* stannite copper cadmium tin selenide, under uniaxial strain of +4.5% in the [001] direction: r²SCAN V/N 24.8 Å³/atom [measured: unstrained Cu2CdSnSe4 (I-42m): volume = 24.26 Å³/atom (diffraction)]
* NaAlS2 (P-4m2, tetragonal): GGA-PBEsol V/N 22.7 Å³/atom
* Ir2ZnGa (I4/mmm): HSE V/N 13.6 Å³/atom
* rubidium hexachlorozirconate (R-3, rhombohedral), under biaxial strain of +3.6% in the (11-20) plane: rVV10 V/N 29.9 Å³/atom [measured: unstrained Rb2ZrCl6 (Fm-3m): volume = 29.29 Å³/atom (diffraction)]
* aluminum antimonide (P4_2/mnm, tetragonal), under uniaxial strain of -0.5% in the [110] direction: PET-MAD-S 1.6+D3(BJ) (machine-learned potential) V/N 30.4 Å³/atom [measured: unstrained AlSb (F-43m): volume = 28.86 Å³/atom (diffraction)]
* Hf4CuGaC2 (P-6m2, hexagonal): SevenNet-0 (machine-learned potential) V/N 16.2 Å³/atom
* Pb3SnSeTe3 (P4/mmm, tetragonal), under biaxial strain of +2% in the (001) plane: GAM V/N 38.0 Å³/atom
* LaAuGa6 (P4/mmm), at 5 GPa: HSE12s V/N 18.9 Å³/atom
* Sc2Mn2NiRh3 (Fmmm): SevenNet-0 (machine-learned potential) V/N 15.4 Å³/atom
* RbKBaSrBr6 (R3, rhombohedral): WC V/N 40.8 Å³/atom
* ZrNbMoP3 (R3, rhombohedral): HSE V/N 15.9 Å³/atom
* Cs2YbCl4 (I4/mmm, tetragonal), pressurized to 3 GPa: N12 V/N 30.9 Å³/atom
* Mg4SnGeO8 (F-43m, cubic): r2SCAN+D3(BJ)-ATM V/N 10.6 Å³/atom
* BaAuGe3 (I4mm, tetragonal): LDA V/N 21.6 Å³/atom
* ZnPt2Si2 (C2/m, monoclinic): PET-OMAD-S (machine-learned potential) V/N 15.9 Å³/atom
* Mg6GaSn (P4/mmm): optB88-vdW V/N 21.4 Å³/atom